Mg2BiO4 (Fd-3m, #227) was studied in r2SCAN, where its magnetization M equals 0.00 Bohr magnetons per atom. Within r2SCAN+rVV10, the (101) surface of CuCd2GaTe4 (I-42m) is found to have a surface formation energy of 0.49 J m-2. Within r2SCAN, the Hf3Sc2Ge4 (11-3) surface (P21/c, #14) is found to have a work function Φ of 3.76 eV. Within PBEsol with the coupling to phonons, HoS (Fm-3m) is found to have a γ of 3.18 mJ/(mol K²). indium(III) antimonide (F-43m, #216) (temperature: 300, grain: 20) was studied in Boltzmann equation in PET-MAD, on a structure that the potential relaxed and DFT didn't, where its average lattice thermal conductivity at 300 K for a grain size of 20 nm (BTE, machine-learning potential) equals 2.48 W/m-K. Mg2BaSb2O8 (R-3, #148) was studied in r2SCAN, where its E_f equals -2.18 eV atom⁻¹. Ru2MgP (Cmcm, #63) (no spin) was studied in r2SCAN, where its V/N equals 14.0 Å³ per atom. Within r2SCAN, Hf2CS MAX phase (P63/mmc) is found to have a r2SCAN electron-phonon resistivity at 300 K in the lowest-resistivity direction of 11.81 micro-ohm cm. Within HSE06, InScTe3 (R3m, #160) is found to have a V/N of 34.1 Å³ per atom. Mn3O5(OH) (Pnma) was studied in harmonic phonons (r2SCAN, with PBEsol+U's Born charges), where its lowest Γ-point optical phonon frequency (r2SCAN, negative if imaginary) equals 63 cm-1, its ω_max(Γ) (r2SCAN, no LO-TO splitting) equals 3592 cm-1, its r2SCAN minimum phonon frequency ω_min over cell-doubling modes (< 0 if imaginary) equals 54 cm-1, its most negative vibrational frequency with the r2SCAN meta-GGA (0 if all frequencies are real) equals 0 cm-1, its maximum phonon wavenumber at the r2SCAN level equals 3614 cm-1 and its mean phonon wavenumber at the r²SCAN level equals 541 cm-1. Within strained cells' levels (r2SCAN, without spin-orbit coupling), Bi4Cu3La3 (I-43d, #220) is found to have a deformation potential constant E_1 for electrons of 1.0 eV. Ti2ZrSb (Cmcm, #63) was studied in r2SCAN, where its V/N equals 20.0 Å³ per atom. Within r2SCAN, Th3Si2 (P4/mbm, #127) is found to have a V/N of 25.7 Å³ per atom. Experimentally, Th3Si2 (P4/mbm) has a volume of 25.50 Å³/atom (diffraction). Within HSE06, gadolinium scandate (Pnma, #62) is found to have a calculated smallest valence-to-conduction band separation at the same k-point of 6.20 eV. the Sn2CuAs3 (010) surface (Cc, #9) was studied in r2SCAN, where its work function Φ equals 4.69 eV. The (102) surface of InSn2Br5 (I4/mcm) was studied in r2SCAN+rVV10, where its surface formation energy equals 0.20 J m-2. Al2SiTe (I-42d, #122) (temperature: 300) was studied in Boltzmann equation in PBEsol, where its directionally averaged lattice thermal conductivity κ_l at 300 K from the phonon BTE with PBEsol force constants equals 13.48 W/m-K, its lattice thermal conductivity along the least conductive direction at 300 K (BTE, PBEsol) equals 12.07 W/m-K, its lattice thermal conductivity anisotropy κ_max/κ_min at 300 K (PBEsol, BTE) equals 1.18, its average phonon linewidth-to-frequency ratio at 300 K from the Boltzmann transport equation with PBEsol equals 0.86 % and its fraction of lattice thermal conductivity due to wave-like tunneling at 300 K from the Boltzmann transport equation with PBEsol equals 0.82 %. the PdHf2 (112) surface (I4/mcm, #140) was studied in r2SCAN, where its surface formation energy equals 1.91 J m-2. Within r2SCAN, Pt3Te2 (R32, #155) is found to have a theoretical density of 13.12 g/cc, an E_coh of 4.58 eV atom⁻¹ and a N(E_F) of 0.31 per eV per atom. Cr4MgSe8 (F-43m, #216) was studied in r2SCAN, where its magnetization M equals 0.77 Bohr magnetons per atom. Within strained cells' stresses (r2SCAN), zinc-blende aluminum arsenide is found to have a P-wave modulus (AMSET input) of 136 GPa. Ga2CaN2 (R-3m, #166) was studied in AMSET without the carriers' screening of phonons (r2SCAN's bands fitted to HSE06's, with spin-orbit coupling), where its polar optical phonon (POP) fraction of intrinsic hole scattering at 300 K equals 93 %, its thermoelectric power factor (PF) anisotropy ratio, best/worst axis, with hole doping optimized for the best axis (AMSET, T = 300 K) equals 7.9, its AMSET best-axis power factor S²σ at optimal hole doping at 300 K equals 17.9 μW/(cm K²), its AMSET electrical conductivity at 300 K for a hole concentration of 10¹⁹ cm⁻³ equals 159 S/cm and its μ_h (p = 10¹⁹ cm⁻³, 300 K, AMSET) equals 99 cm2/V·s. Within r2SCAN, AlNi7 (I4/mmm, #139) is found to have a theoretical density of 8.46 g/cc, a formation energy ΔE_cp relative to the most competing phases of 16 meV per atom, an E_coh of 4.72 eV atom⁻¹ and a N(E_F) of 0.97 per eV per atom. Within r2SCAN, Si3As4 (P-43m, #215) is found to have a r2SCAN high-frequency relative permittivity of 13.55. Within PBEsol, Sc5Se4S (I4/m) is found to have a theoretical density of 4.96 g/cc, a formation energy ΔE_cp relative to the most competing phases of 45 meV per atom and a N(E_F) of 0.43 per eV per atom. Within r2SCAN, static, by perturbation theory, 4H-ZnSe (P63mc) is found to have a maximum static nonlinear optical coefficient d over all directions for parallel polarisations of 25.18 pm/V and a static powder SHG coefficient of 13.01 pm/V. the PbTh2C (20-21) surface (P63/mmc, #194) was studied in r2SCAN, where its surface formation energy equals 1.08 J m-2. Within r2SCAN, MgPd5P (P4/mmm) is found to have a r.m.s. velocity on the Fermi surface of 6.41 10⁵ m/s, a plasma frequency ω_p along a of 3.89 eV, a plasma energy along the b direction of 3.89 eV and a plasma energy along the c direction of 4.84 eV. Within r2SCAN, triiron phosphide (I-4, #82) is found to have an E_f of -0.26 eV atom⁻¹. Experiment gives it a formation enthalpy of -164 kJ/mol, or -0.425 eV/atom (298 K). Within r2SCAN, the Zr2HfC3 (130) surface (Immm, #71) is found to have a work function Φ of 4.08 eV. Within PBEsol, with independent particles, BaLa2O2 (I4/mmm) (gap: HSE06, wavelength: 365, period: 100, width: 30, height: 150) is found to have a refractive index n of the film at 365 nm of 1.35 and an extinction coefficient k of the film at 365 nm of 0.64. Ca3GeO (Pnma, #62) was studied in HSE06, where its calculated smallest valence-to-conduction band separation at the same k-point equals 0.68 eV and its calculated band gap including spin-orbit coupling equals 0.63 eV. In the lab, Ca3GeO (Imma) shows a band gap of 0.8 eV (powder, diffuse reflectance).